Calculated properties

formula; symmetry; system; functional; calculated electronic band gap [eV]; measured
stishovite (silicon dioxide); P42/mnm; P = 4 GPa; vdW-DF; 5.03; SiO2 (P42/mnm) at ambient pressure: optical gap = 8.75 eV (single crystal, 290 K, optical absorption threshold)
ordered WTiSe3.5Te0.5; P3m1; -; rev-vdW-DF2; 0.00; -